| formula | symmetry | case | experimental value | method | formation energy per atom [eV/atom] |
|---|---|---|---|---|---|
| Cu11K2S7 | C2 | - | - | r2SCAN | -0.4 |
| zinc-blende AlP | F-43m | - | formation enthalpy = -166.5 kJ/mol (single crystal, 298 K) | HSE06+D3 | -0.7 |
| DyGe2Ni2 | I4/mmm | - | - | r2SCAN | -0.7 |
| NaO3Ta | R-3 | - | NaO3Ta (orthorhombic perovskite, Pnma): formation enthalpy = -1378 kJ/mol (powder, 298 K, oxide melt solution calorimetry with thermochemical cycle) | r2SCAN | -2.9 |
| zinc-blende AgI | - | - | formation enthalpy = -14.91 kcal/mol (zinc blende (γ)) | r2SCAN | -0.3 |
| B2 OsTi | - | - | - | r2SCAN | -0.8 |
| AsCuO4 | C2/c | - | - | r2SCAN+rVV10 | -1.0 |
| H2O2Zn | Cmc21 | - | H2O2Zn (P212121): formation enthalpy = -641.9 kJ/mol (single crystal, 298 K) | r2SCAN+rVV10 | -1.3 |
| Bi2HoNi | P4/nmm | - | - | r2SCAN | -0.5 |
| WO3 | P21/c | - | WO3 (monoclinic, P21/c): formation enthalpy = -842.7 kJ/mol (298 K) | r2SCAN | -2.3 |
| MgSiSr | Pnma | - | - | r2SCAN | -0.5 |
| LiZnAsO4 | R3 | - | - | r2SCAN+rVV10 | -1.8 |
| ordered In0.25Al0.75N | Pm | - | - | r2SCAN | -1.2 |
| As2NiPr | P42/mmc | - | - | PBEsol | -0.9 |
| orthorhombic Al6Mn | - | no spin | Al6Mn (Cmcm): formation enthalpy = -21.6 kcal/mol (298 K) | r2SCAN | -0.1 |
| C15 LaRh2 | Fd-3m | - | - | r2SCAN | -0.7 |